First-principles data

Calculations on SrCa₂CdO₄ (R3̄m) with r2SCAN yield a bulk modulus of 116 GPa. With PBEsol, we obtain for zinc-blende CoN a bulk modulus of 277 GPa. Calculations on GdAlO₃ perovskite (Pnma) with r2SCAN yield a bulk modulus of 203 GPa. In the lab, it shows a bulk modulus of 203 GPa (perovskite, adiabatic aggregate value). Calculations on HfTa₄B₆ (Cmmm) with r2SCAN yield a bulk modulus of 291 GPa. Calculations on monoclinic GaTe (C2/m) with r²SCAN+rVV10 yield a bulk modulus of 24 GPa. In the lab, it shows a bulk modulus of 30 GPa (lattice constants under pressure). Calculations on ordered In₀.₂₅Al₀.₇₅As (P4̄3m) with r2SCAN yield a bulk modulus of 71 GPa. With r2SCAN, we obtain for GeNb3S6 (P63/mcm) a bulk modulus of 69 GPa. Calculations on Tl₃Pb₄Bi (Pmna) with r²SCAN+rVV10 yield a bulk modulus of 43 GPa. With r²SCAN+rVV10, we obtain for Dy₃Pd₂In₃ (P6̄2m) a bulk modulus of 86 GPa. With r2SCAN, we obtain for CaLaAuSi₃ (Fmmm) a bulk modulus of 87 GPa. Calculations on La5Bi4Se (Immm) with r2SCAN yield a bulk modulus of 54 GPa. Calculations on Zr2TaC2 (C2/m) with r2SCAN yield a bulk modulus of 191 GPa. Calculations on TmAu₂ (I4/mmm) with r2SCAN yield a bulk modulus of 118 GPa. With r2SCAN, we obtain for Ba3Sc4O9 (R-3) a bulk modulus of 132 GPa. Calculations on CdSc2S4 (Fd-3m) with r2SCAN yield a bulk modulus of 77 GPa. Calculations on NdCuSb₂ (P4/nmm) with r2SCAN yield a bulk modulus of 74 GPa.